{"compound": "La3Sc2InN6", "space_group": "P3m1", "method": "PBE", "mean atomic volume [A^3/atom]": 15}
{"compound": "Co2RuSi", "space_group": "Fm-3m", "method": "LDA", "mean atomic volume [A^3/atom]": 11}
{"compound": "HfZrSi2O8", "space_group": "I-4m2", "system": "-3% (001) biaxial strain", "method": "optB88-vdW", "mean atomic volume [A^3/atom]": 11}
{"compound": "trirutile MgSb2O6", "system": "-1.5% (001) biaxial strain", "method": "PET-OMat-S+D3(BJ) (machine-learned potential)", "mean atomic volume [A^3/atom]": 11, "experiment": "unstrained MgSb2O6 (P42/mnm): volume 10.97 Å³/atom (diffraction)"}